{"formula": "indium nitride", "xc": "PET-MAD-S 1.6 (machine-learned potential)", "VRH shear modulus G [GPa]": 54.64, "polycrystalline Young's modulus (Hill) [GPa]": 144.9, "C11 [GPa]": 220.3, "C12 [GPa]": 111.8, "C13 [GPa]": 91.38, "C33 [GPa]": 222.6, "lab value": "C12 = 104 GPa (wurtzite, 300 K); InN (P63mc): C11 = 225 GPa (film, grazing-incidence inelastic x-ray scattering), C13 = 108 GPa (film, grazing-incidence inelastic x-ray scattering), C33 = 265 GPa (film, grazing-incidence inelastic x-ray scattering)"}
{"formula": "rhombohedral antimony", "sg": "R-3m, no. 166", "case": "biaxially strained by +2% in the (0001) plane", "xc": "CHGNet 0.3.0 (machine-learned potential)", "strain energy per atom [meV/atom]": 0.150, "mean in-plane normal stress in the tension-positive convention [GPa]": 0.048}
{"formula": "SnSi5Ge6", "sg": "C2, no. 5", "case": "biaxially strained by +2% in the (010) plane", "xc": "GFN1-xTB (tight binding)", "remark": "without LO-TO splitting", "highest Γ-point phonon frequency [cm-1]": 330}
{"formula": "ordered W0.75Mo0.25S2", "sg": "Pmm2, no. 25", "case": "biaxially strained by -3.6% in the (010) plane", "xc": "LDA", "strain energy per atom [meV/atom]": 46.17, "mean in-plane normal stress in the tension-positive convention [GPa]": -12.94}
{"formula": "V5W2N7", "sg": "P-6m2, no. 187", "xc": "PET-OMat-S (machine-learned potential)", "bulk modulus B0 [GPa]": 346}
{"formula": "W3Co20B6", "sg": "Fm-3m", "xc": "PBE", "largest local magnetic moment (spin contribution) [μ_B]": 0.920}
{"formula": "GaIn5Te2Se4", "case": "two-dimensional crystal, ε_biax = +3% in plane", "xc": "HSE06+D3(BJ)", "calculated direct gap Eg,dir [eV]": 1.832}
{"formula": "K5NaTe3", "sg": "P-62m", "xc": "r2SCAN", "ρ [g/cm^3]": 2.525, "average nearest-neighbour interatomic distance [Å]": 3.279, "lattice parameter a [Å]": 9.564, "lattice constant c [Å]": 4.993, "mean distance between the Te site and its first-shell neighbors [Å]": 2.931}
{"formula": "Al2CoIr", "sg": "P4/mmm, no. 123", "case": "[100] axis strained uniaxially by +1.6%", "xc": "CHGNet 0.3.0 (machine-learned potential)", "strain energy per atom [meV/atom]": 1.057, "σ_uniaxial (tensile > 0) [GPa]": 1.719}
{"formula": "GaAl6As6Sb", "sg": "R3m", "case": "-0.5% biaxial strain in the (0001) plane", "xc": "PET-OMat-S+D3(BJ) (machine-learned potential)", "volume [Å^3/atom]": 23}
{"formula": "Al2ScLaO6", "sg": "Imm2, no. 44", "xc": "SevenNet-l3i5 (machine-learned potential)", "volume [Å^3/atom]": 11}
{"formula": "Sn4Ag3Rh", "sg": "P2/m, no. 10", "xc": "PBEsol", "E_f [eV/atom]": -0.1}
{"formula": "ordered Mg0.75Cd0.25Ge0.5Si0.5N2", "sg": "P1, no. 1", "xc": "HSE06@PBE", "calculated energy band gap [eV]": 3.7}
{"formula": "NiFeS4", "sg": "P2/m, no. 10", "case": "[100] axis strained uniaxially by -0.5%", "xc": "MACE-MPA-0 (machine-learned potential)", "volume [Å^3/atom]": 14}
{"formula": "ordered W0.5Mo0.5S2", "case": "two-dimensional crystal, uniaxial strain of +1.5% in the sheet plane, transverse to the shortest primitive vector", "xc": "HSE06", "VBM depth below vacuum [eV]": 6.3}
{"formula": "SiSn", "sg": "P3m1", "case": "-1.5% biaxial strain in the (0001) plane", "xc": "PBE", "lattice parameter a [Å]": 4.194, "lattice constant c [Å]": 10.75, "ρ [g/cm^3]": 4.465, "average nearest-neighbour interatomic distance [Å]": 2.570, "shortest bond length from Si to its first coordination sphere [Å]": 2.507, "largest Si–ligand distance in the first coordination shell [Å]": 2.640}
{"formula": "B32 InLi", "xc": "PBEsol", "E_f [eV/atom]": -0.3}
{"formula": "Ti2HfSiO8", "sg": "C2/m, no. 12", "xc": "HSE06", "calculated energy band gap [eV]": 3.4}
{"formula": "AlGaNAs", "sg": "R3m, no. 160", "case": "biaxially strained by -0.75% in the (0001) plane", "xc": "PBEsol", "volume [Å^3/atom]": 16}
{"formula": "Heusler Zn2CuAu", "sg": "Fm-3m, no. 225", "xc": "PBEsol", "volume [Å^3/atom]": 14, "lab value": "volume = 14.38 Å³/atom (diffraction)"}
{"formula": "B2 CdAu", "sg": "Pm-3m, no. 221", "xc": "PBEsol", "average DOS within approximately ±0.2 eV of the Fermi level [states/eV per atom]": 0.241, "average Fermi velocity [10⁵ m/s]": 15.14}
{"formula": "Ga2SrAs2", "sg": "P21/c, no. 14", "xc": "revPBE+D3(BJ)", "calculated energy band gap [eV]": 1.1}
{"formula": "zinc-blende scandium nitride", "sg": "F-43m, no. 216", "case": "external pressure of 4.5 GPa", "xc": "mBJ+SOC", "calculated direct gap Eg,dir [eV]": 3.624, "lab value": "ScN (rock-salt, Fm-3m) at ambient pressure: smallest direct gap = 2.1 eV"}
{"formula": "Cd2Sb2Te5", "sg": "P-3m1, no. 164", "case": "[11-20] axis strained uniaxially by +0.75%", "xc": "PET-OMat-S+D3(BJ) (machine-learned potential)", "volume [Å^3/atom]": 30}
{"formula": "CdPbTe2", "sg": "P3m1", "xc": "optB88-vdW", "direction-averaged hole mass mh (harmonic mean) [m_e]": 0.685}
{"formula": "ordered NaTa0.5Nb0.5O3", "sg": "R3, no. 146", "xc": "HSE06@PBE", "calculated energy band gap [eV]": 4.7}
{"formula": "Sb2S", "sg": "Cmce", "case": "at 6 GPa", "xc": "PET-OMat-S (machine-learned potential)", "remark": "doubtful: it relaxed to a cell whose proportions differ from the given one's by over 8%", "volume [Å^3/atom]": 23}
{"formula": "TiNiGe2Si2", "sg": "C2", "xc": "LDA", "average DOS within approximately ±0.2 eV of the Fermi level [states/eV per atom]": 0.511}
{"formula": "Co2Fe2BC", "sg": "Pm, no. 6", "case": "[100] axis strained uniaxially by +3%", "xc": "PBEsol", "lattice parameter a [Å]": 4.486, "cell length b [Å]": 2.815, "lattice constant c [Å]": 4.399, "ρ [g/cm^3]": 7.544, "average nearest-neighbour interatomic distance [Å]": 1.890, "shortest bond length from C to its first coordination sphere [Å]": 1.867}
{"formula": "Al2YLaO6", "sg": "R32, no. 155", "case": "[11-20] axis strained uniaxially by +3.6%", "xc": "r2SCAN", "remark": "doubtful: the cells may differ in a second way, such as a distortion that only some of them made, so their differences needn't come from the stated change", "shortest bond length from Y to its first coordination sphere [Å]": 2.308, "largest Y–ligand distance in the first coordination shell [Å]": 2.343}
{"formula": "SnSSe", "case": "two-dimensional crystal, uniaxial strain of +2.4% parallel to the shortest primitive vector", "xc": "optB88-vdW", "remark": "doubtful", "VBM depth below vacuum [eV]": 6.9}
{"formula": "ordered Cd0.2Hg0.4Zn0.4S", "sg": "Imm2, no. 44", "xc": "revTPSS", "me* [m_e]": 0.10}